* HfSrS$_{2}$ (P6$_{3}$/mmc): r2SCAN bulk modulus 97 GPa
* Cu$_{4}$Dy$_{3}$Ge$_{4}$ (Immm): r2SCAN crystallographic density D$_{x}$ 8.99 g/cm³, formation energy ΔE$_{cp}$ relative to the most competing phases -26 meV per atom, electronic density of states at the Fermi level N(E$_{F}$) 0.19 per eV per atom
* Ga$_{2}$Ti$_{4}$C$_{3}$ (R$\bar{3}$m): r2SCAN mean atomic volume 13 Å3/atom
* (1 1 1) Al$_{2}$Pt$_{5}$Zr surface (P4/mmm): r2SCAN E$_{surf}$ 1.8 J m-2
* (0001) CdI2-type MgI$_{2}$ surface (P$\bar{3}$m1): r2SCAN+rVV10 valence band maximum below the vacuum level 6.7 eV
* SnThS$_{4}$ (I4$_{1}$/a): r2SCAN+rVV10 formation energy from the elements -1.3 eV per atom
* HfO2: polar orthorhombic HfO2 with 1 O and 2 Ti added, and 2 Hf removed, in charge state −2, structure ee0a83: our DFT code (PBEsol) energy relative to the initial configuration -0.26 eV
* BaSi$_{2}$O$_{2}$N$_{2}$ (Cmc2$_{1}$): r2SCAN crystallographic density D$_{x}$ 4.53 g/cm³, formation energy ΔE$_{cp}$ relative to the most competing phases -5 meV per atom, cohesion energy 6.09 eV per atom
* Zn$_{4}$Cd$_{2}$Ba$_{3}$O$_{9}$ (C2/m): HSE06 calculated bandgap energy 2.5 eV
* α-PtO$_{2}$ (P6$_{3}$mc): r2SCAN+D4 interlayer sliding barrier 2.70 meV/Å^2
* AlSb on Ga3InAs2Sb2 at +0% strain, cation first: HSE06 with PBE spin-orbit shift and PBE potential alignment (remark: positive if it keeps its carrier in the second material) VBO 0.0907 eV, conduction band offset (CBO) 0.964 eV
* cubic CeP$_{2}$O$_{7}$: HSE06 calculated bandgap energy 3.4 eV
* Os-terminated Os/Re bilayer supported on Ru(0001) under 100 Pa at 200 °C: VASP (RPBE) minimum exchange energy with the second layer 0.37 eV, activation energy for OH + H 0.91 eV, cleaning time (log10 of the value in seconds) 6.94
* type-A CoSi$_{2}$ on silicon with platinum first at the interface and a substrate doping of 3 × 10²⁰ cm⁻³: our DFT code (r2SCAN) E$_{F}$ depth into the slab bands 0.00 eV, common logarithm of the n-contact specific contact resistance -8.52 Ω cm², log₁₀ ρ$_{c}$ (p-type) -9.08 Ω cm²
* TiInAsO$_{6}$ (P312), pH: 7: a Pourbaix diagram (r2SCAN, with tabulated energies of ions and oxides) Gibbs free energy relative to the stable Pourbaix phases at 1.23 V and pH 7 0.07 eV per atom, fraction of non-O, non-H atoms dissolved or released as gas at pH 7 and 1.23 V 0.0 %, volume of oxygen-bearing solid decomposition products relative to the original volume at 1.23 V and pH 7 1.7
* K2MoO4 (C2/m): r2SCAN electron self-trapping energy 0.99 eV, electron polaron level below the CBM 2.27 eV, depth of the small electron polaron state localised on molybdenum 2.27 eV